Calculated properties

* Ba<sub>2</sub>Cu<sub>2</sub>S<sub>5</sub>Zr (space group C2/m): r²SCAN bulk modulus 60 GPa
* CdCl<sub>6</sub>SbTl (space group P312): r2SCAN+rVV10 nearest neighbours (Cd–Cl) 2.63 Å, nearest neighbours (Sb–Cl) 2.67 Å, nearest neighbours (Tl–Cl) 3.15 Å
* AcCs<sub>2</sub>IO<sub>6</sub> (space group R-3m): r²SCAN mean Bader charge (Cs) 0.87 e, mean Bader charge (Ac) 2.30 e, mean Bader charge (I) 3.61 e, mean Bader charge (O) -1.27 e
* Ca2AcPaSb4 (space group P2/m): r2SCAN+rVV10 energy above hull 48 meV/atom, cohesive energy 4.38 eV/atom, density 6.40 g/cm³, formation energy with spin-orbit coupling -1.109 eV/atom
* Cs<sub>2</sub>O<sub>5</sub>Rb<sub>4</sub>Zn<sub>2</sub> (space group C2/m): r²SCAN energy of formation -1.4 eV per atom
* Ga<sub>2</sub>I<sub>4</sub>KTl (space group P2/m): r2SCAN+rVV10 electrons per atom (filled shells, K 3p) 6.0, band centre from the valence band top (filled shells, K 3p) -13.77 eV, electrons per atom (filled shells, Tl 6s) 2.0, band centre from the valence band top (filled shells, Tl 6s) -4.66 eV, electrons per atom (filled shells, Tl 6p) 1.0, electrons per atom (filled shells, Ga 4s) 2.0
* cubic Y<sub>4</sub>MnGa<sub>12</sub> (space group Im-3m, No. 229): r²SCAN net moment 0.1 μB per atom
* Cs<sub>2</sub>O<sub>12</sub>PaPt<sub>3</sub> (space group R-3m): r²SCAN sizes of spin moments (with spin-orbit coupling, Pt) 0.24 μB, net spin moment (with spin-orbit coupling) 2.61 μB per formula unit
* C<sub>7</sub>H<sub>17</sub>Cl<sub>3</sub>NOTa (space group P-1): r2SCAN+rVV10 theoretical least direct gap 3.37 eV, theoretical band gap with spin-orbit coupling 3.28 eV
* Fe<sub>5</sub>Mg (space group F-43m): r²SCAN nearest neighbours (Fe–Fe) 2.39 Å, nearest neighbours (Mg–Fe) 2.83 Å
* Cu<sub>7</sub>Pd<sub>3</sub> (space group C2/m): r²SCAN (remark: metallic, and in good metals electrons carry most of the heat) bulk over shear modulus 3.18, longitudinal sound speed 4.89 km/s, transverse sound speed 2.30 km/s, mean sound speed 2.59 km/s, Debye temperature 332 K, minimum lattice thermal conductivity 0.98 W/(m K)
* BaF<sub>4</sub>KLi (space group Cmcm): r²SCAN nearest neighbours (Li–F) 1.95 Å, nearest neighbours (Ba–F) 2.64 Å, nearest neighbours (K–F) 2.73 Å
* CaPd<sub>2</sub>Zn (space group R-3m): r²SCAN electrons per atom (filled shells, Pd 4d) 9.6, band centre from the Fermi level (filled shells, Pd 4d) -2.92 eV, electrons per atom (filled shells, Zn 3d) 10, band centre from the Fermi level (filled shells, Zn 3d) -7.23 eV
* BaSr4Mg5 (space group P4/mmm): r²SCAN bulk modulus 20 GPa
* Cl<sub>5</sub>HgK<sub>2</sub>Na (space group Cmc2<sub>1</sub>): r2SCAN+rVV10 mean Bader basin volume (K) 21.1 Å³, mean Bader basin volume (Na) 9.5 Å³, mean Bader basin volume (Hg) 20.5 Å³, mean Bader basin volume (Cl) 33.5 Å³
* Ni<sub>4</sub>ScSi<sub>2</sub> (space group P4<sub>2</sub>/mnm): r²SCAN width of hyperbolic range 0.00 eV, mean interband ε2 from 800 to 2500 nm 43
* Sc4Mg3In (space group R-3m): r²SCAN states at the Fermi level 0.96 per eV per atom
* Ga<sub>2</sub>PtTi (space group Cmcm): r²SCAN mean Bader basin volume (Ti) 11.4 Å³, mean Bader basin volume (Pt) 22.8 Å³, mean Bader basin volume (Ga) 14.6 Å³
* RuV<sub>7</sub> (space group I4/mmm): r²SCAN energy of formation -0.2 eV per atom
* Ga<sub>3</sub>Y (space group R-3m): r²SCAN volume 19 Å³ per atom
* Bi<sub>3</sub>O<sub>9</sub>TaTi (space group P2<sub>1</sub>): r²SCAN mean Bader charge (Bi) 2.00 e, mean Bader charge (Ti) 2.33 e, mean Bader charge (Ta) 2.98 e, mean Bader charge (O) -1.26 e
* YbAl3 (space group Pm-3m): r²SCAN elastic constant (C11) 160 GPa, elastic constant (C12) 34.3 GPa, elastic constant (C44) 78.1 GPa [expt.: C11 = 193 GPa (cubic AuCu3-type, single crystal, 10 K, inelastic x-ray scattering), C12 = 18 GPa (cubic AuCu3-type, single crystal, 300 K, inelastic x-ray scattering), C44 = 81 GPa (cubic AuCu3-type, single crystal, 300 K, inelastic x-ray scattering)]
* FeSbZr<sub>2</sub> (space group P2<sub>1</sub>/m): r²SCAN electrons per atom (filled shells, Sb 5p) 3.7, band centre from the Fermi level (filled shells, Sb 5p) -3.69 eV
* AgSbSe<sub>2</sub> (space group C2/c): r2SCAN+rVV10 shear modulus 11.3 GPa, Young's modulus 29.6 GPa, Poisson ratio 0.31, density 6.36 g/cm³, hydrostatic bulk modulus 22.2 GPa, universal anisotropy index 2.3 [expt.: AgSbSe2 (halite, Fm-3m): density = 6.6 g/cm³]
* Yb2O2(CO3) (space group Cmcm): r²SCAN electron density of states mass 12 m_e, effective density of conduction states at 300 K 1e+21 per cm³, distance to the next conduction band of its spin 0.01 eV, hole mass 8.8 m_e, hole density of states mass 5.2 m_e, effective density of valence states at 300 K 3e+20 per cm³
* La<sub>3</sub>MnO<sub>6</sub>S<sub>3</sub>W (space group P6<sub>3</sub>/m): HSE theoretical least direct gap 0.82 eV, theoretical band gap with spin-orbit coupling 0.80 eV
* Al<sub>2</sub>BNi<sub>6</sub> (space group Fm-3m): r²SCAN absorption of a small sphere in water (400 to 700 nm) 23 μm²/μm³, absorption of a small sphere in water (700 to 1350 nm) 3.9 μm²/μm³
* F<sub>2</sub>HgO<sub>3</sub>W (space group P2<sub>1</sub>/m): r²SCAN electron mass (at 6° from a) 0.94 m_e, electron mass (along b) 1.7 m_e, electron mass (at 6° from the normal to the ab plane) 2.1 m_e
* AlNiPtZn (space group P4mm): r²SCAN quadrupole coupling size (Zn) 3.78 MHz, highest NQR line (Zn) 1.13 MHz, field gradient Vzz (Al) -0.27 ×10²¹ V/m², field gradient's asymmetry (Al) 0.00, quadrupole coupling size (Al) 0.955 MHz, highest NQR line (Al) 0.286 MHz
* CF<sub>5</sub>MnO<sub>3</sub>Sr<sub>2</sub> (space group P2<sub>1</sub>/c): HSE theoretical least direct gap 3.44 eV
* Ag<sub>4</sub>AuGa<sub>4</sub> (space group I4/mmm): r²SCAN volume 17 Å³ per atom
* Ir<sub>2</sub>NTi<sub>6</sub> (space group C2/m): r²SCAN states at the Fermi level 0.83 per eV per atom